Computed values

According to r2SCAN meta-GGA, LiCa2SiN3 in C2/c (remark: without LO-TO splitting) has a highest-frequency Γ mode without LO–TO splitting of 900 1/cm.

At the r2SCAN meta-GGA level, K3Sc2V3O12 in C2/c (remark: without LO-TO splitting) shows a highest-frequency Γ mode without LO–TO splitting of 968 1/cm.

According to r2SCAN meta-GGA, tetragonal Ti$_{2}$ZrO$_{6}$ in No. 122 (remark: without LO-TO splitting) has a highest-frequency Γ mode without LO–TO splitting of 807 1/cm.

According to r2SCAN meta-GGA, hexagonal Nb$_{2}$K$_{2}$Si$_{3}$O$_{12}$ in No. 174 (remark: without LO-TO splitting) has a highest-frequency Γ mode without LO–TO splitting of 1060 1/cm.

At the r2SCAN meta-GGA level, rhombohedral ZrNa$_{2}$TeO$_{6}$ in No. 148 (remark: without LO-TO splitting) shows a highest-frequency Γ mode without LO–TO splitting of 855 1/cm.

At the r2SCAN meta-GGA level, orthorhombic NaKS in No. 62 (remark: without LO-TO splitting) shows a highest-frequency Γ mode without LO–TO splitting of 230 1/cm.

According to r2SCAN+D4, Hg(IO3)2 in P21/c (remark: without LO-TO splitting) has a highest-frequency Γ mode without LO–TO splitting of 781 1/cm.

At the HSE06 hybrid DFT level, cubic YLiK$_{2}$F$_{6}$ in No. 225 (remark: without LO-TO splitting) shows a highest-frequency Γ mode without LO–TO splitting of 505 1/cm.

At the r2SCAN+rVV10 level, ZrTi2S6 in C2/m (remark: without LO-TO splitting) shows a highest-frequency Γ mode without LO–TO splitting of 374 1/cm.

According to r2SCAN meta-GGA, rhombohedral Ti$_{7}$Ho$_{2}$Ba$_{7}$O$_{24}$ in No. 146 (remark: without LO-TO splitting) has a highest-frequency Γ mode without LO–TO splitting of 805 1/cm.

At the r2SCAN+rVV10 level, PbClF in P31m (remark: without LO-TO splitting) shows a highest-frequency Γ mode without LO–TO splitting of 303 1/cm.

According to HSE06 hybrid DFT, RbNbO3 in Pm-3m (remark: without LO-TO splitting) has a highest-frequency Γ mode without LO–TO splitting of 459 1/cm.

At the DFT (PBEsol) level, TlPaO4 in P-4m2 (remark: without LO-TO splitting) shows a highest-frequency Γ mode without LO–TO splitting of 548 1/cm.

According to r2SCAN meta-GGA, NaAlF4 in Pnc2 (remark: without LO-TO splitting) has a highest-frequency Γ mode without LO–TO splitting of 744 1/cm.

At the r2SCAN meta-GGA level, tetragonal germanium disulphide in No. 122 (remark: without LO-TO splitting) shows a highest-frequency Γ mode without LO–TO splitting of 404 1/cm.

At the r2SCAN meta-GGA level, orthorhombic BeTlF$_{3}$ in No. 36 (remark: without LO-TO splitting) shows a highest-frequency Γ mode without LO–TO splitting of 877 1/cm.

At the r2SCAN meta-GGA level, cubic boron arsenate in No. 218 (remark: without LO-TO splitting) shows a highest-frequency Γ mode without LO–TO splitting of 1105 1/cm.

According to HSE06 hybrid DFT, monoclinic barium diazide in No. 12 (remark: without LO-TO splitting) has a highest-frequency Γ mode without LO–TO splitting of 2218 1/cm.

As measured, Bi2Se3 (R-3m) has a highest zone-centre phonon of 172.5 cm⁻¹ (Raman). According to r2SCAN+rVV10, orthorhombic dibismuth triselenide in No. 71 (remark: without LO-TO splitting) has a highest-frequency Γ mode without LO–TO splitting of 158 1/cm.

At the r2SCAN meta-GGA level, monoclinic NaMoO$_{6}$P in No. 14 (remark: without LO-TO splitting) shows a highest-frequency Γ mode without LO–TO splitting of 1188 1/cm.

When PbWO4 (I41/a) is measured, the highest zone-centre phonon is 906 cm⁻¹ (scheelite, 300 K, Raman scattering). At the HSE06 hybrid DFT level, scheelite-type lead tungsten oxide in No. 88 (remark: without LO-TO splitting) shows a highest-frequency Γ mode without LO–TO splitting of 943 1/cm.

According to r2SCAN meta-GGA, PrYO3 in Pnma (remark: without LO-TO splitting) has a highest-frequency Γ mode without LO–TO splitting of 619 1/cm.

At the r2SCAN+rVV10 level, cubic SnGa$_{4}$S$_{4}$ in No. 205 (remark: without LO-TO splitting) shows a highest-frequency Γ mode without LO–TO splitting of 366 1/cm.

According to r2SCAN+D4, orthorhombic Zr$_{2}$ScO$_{5}$Br in No. 31 (remark: without LO-TO splitting) has a highest-frequency Γ mode without LO–TO splitting of 726 1/cm.